When Nb15CoB16 (Cmm2) is calculated with DFT (r2SCAN), the bulk modulus is 265 GPa.
When the (110) surface of Y3CBi (Cmmm) is calculated with DFT (r2SCAN), the r²SCAN adsorption energy of H is -1.01 eV.
When B₁₆Se₁₅S (Cm, #8) is calculated with r2SCAN+D4, the volume is 16.2 Å³ per atom.
When Co₂NiGe₂ (Pmma, #51) is calculated with DFT-PBEsol, the bulk modulus is 201 GPa.
We ran DFT (r2SCAN) on a (10-17) slab of BiNi₂InO₆ (R3, #146) and found that its surface formation energy is 1.21 J/m².
When HgCd₄Te₅ (I-4, #82) is calculated with hybrid DFT (HSE06), the theoretical direct band gap is 1.17 eV and the theoretical band gap including spin-orbit coupling is 0.87 eV. When HgCd4Te5 (alloy, F-43m) is measured, the band gap is 1.05 eV (300 K, optical transmission).
We ran DFT (r2SCAN) on Mg₄In₂N (I4₁/amd, #141) and found that its volume is 18.1 Å³ per atom.
We ran DFT (r2SCAN) on Lu₁₇Al₆TaO₃₆ (P1, #1) and found that its E_f is -3.62 eV atom⁻¹.